Calculated properties

A free-standing 2D crystal of rhombohedral antimony(III) telluride [R-3m, no. 166] (2-layer) was studied in PBE+D3, where its VBM depth below vacuum equals 3.81 eV.
Within HSE06@PBE, the phenacite-type germanium(IV) nitride (0001) surface (7.7 Å thick layer) is found to have a VBM depth below vacuum of 6.80 eV.
A free-standing 2D crystal of monoclinic ordered HfS0.5Se1.5 [Pm, no. 6] (3-layer) was studied in r2SCAN+D3(BJ) (remark: doubtful), where its VBM depth below vacuum equals 6.01 eV.
the orthorhombic Al5As3PSb (010) surface [Imm2, no. 44] (4.1 Å thick layer) was studied in HSEsol, where its VBM depth below vacuum equals 5.57 eV.
Within TPSS, a (001) slab of altaite (lead(II) telluride) (9.7 Å thick layer) is found to have a VBM depth below vacuum of 4.46 eV. Experimentally, PbTe (Fm-3m) has an ionisation energy of 5 eV (photoemission threshold).
the rock-salt lead(II) selenide (110) surface (11.0 Å thick layer) was studied in DFT (r2SCAN), where its VBM depth below vacuum equals 4.55 eV.
The (100) surface of Ga2AsCl [Pmn21] (4.0 Å film) was studied in DFT (LDA), where its VBM depth below vacuum equals 5.33 eV.
A free-standing 2D crystal of BrCl3MgZn was studied in PBEsol+D3(BJ), where its VBM depth below vacuum equals 7.53 eV.
the trigonal AlAsGaSb (11-20) surface [P3m1, no. 156] (8.4 Å thick layer) was studied in DFT (LDA), where its VBM depth below vacuum equals 5.27 eV.
the antifluorite sodium sulphide (111) surface (3.8 Å thick layer) was studied in DFT-PBE, where its VBM depth below vacuum equals 3.98 eV.
Within DFT (LDA), the monoclinic ordered Ga0.4Al0.6As (11-20) surface [Cm, no. 8] (4.0 Å thick layer) is found to have a VBM depth below vacuum of 5.58 eV.
Within RPBE, the B3 aluminum arsenide (110) surface (10.0 Å thick layer) is found to have a VBM depth below vacuum of 5.26 eV. Measurements on AlAs (F-43m) find an ionisation energy of 6 eV.
A free-standing 2D crystal of hexagonal tungsten disulphide [P6_3/mmc, no. 194] (3-layer) was studied in r2SCAN+rVV10, where its VBM depth below vacuum equals 5.32 eV. When WS2 (R3m) is measured, the ionisation energy is 5.74 eV (film, 1 layer).
Within DFT-PBE, the CuPt-ordered InP0.5As0.5 (11-20) surface [R3m, no. 160] (4.2 Å thick layer) is found to have a VBM depth below vacuum of 5.23 eV.
Within PBE0@PBE, the trigonal ordered Mg0.5Zn0.5Te (11-20) surface [P3m1, no. 156] (11.2 Å thick layer) is found to have a VBM depth below vacuum of 6.42 eV.
I on the S site (I_S) (next to 1 Pt and 2 Zr) in a sheet of PtS2Se2Zr (x_I = 25%) was studied in LAK (remark: doubtful), where its VBM depth below vacuum equals 5.52 eV.
Within hybrid DFT (HSE06), a free-standing 2D crystal of orthorhombic ordered W0.25Mo0.75O3 [Amm2, no. 38] (1L) (remark: doubtful) is found to have a VBM depth below vacuum of 9.08 eV.
the chalcopyrite-type zinc silicon phosphide (110) surface (17.2 Å thick layer) was studied in PW91, where its VBM depth below vacuum equals 5.58 eV.
A neutral As vacancy in a sheet of As2Se3 (30-atom cell) was studied in HSEsol (remark: doubtful), where its VBM depth below vacuum equals 5.61 eV.
Within DFT-PBEsol, the (110) surface of rock-salt MgSe [Fm-3m] (7.8 Å film) is found to have a VBM depth below vacuum of 5.10 eV.
A sheet of Ge4H was studied in hybrid DFT (HSE06), where its VBM depth below vacuum equals 4.71 eV.
Within RPBE, a free-standing 2D crystal of indium monosulfide is found to have a VBM depth below vacuum of 6.35 eV.
Within DFT (r2SCAN), the monoclinic ordered Ge0.5Si0.5O2 (010) surface [P2_1/c, no. 14] (4.4 Å thick layer) is found to have a VBM depth below vacuum of 9.08 eV.
A (100) surface slab of magnesium fluoride (~9 Å thick) was studied in DFT (LDA), where its VBM depth below vacuum equals 9.84 eV.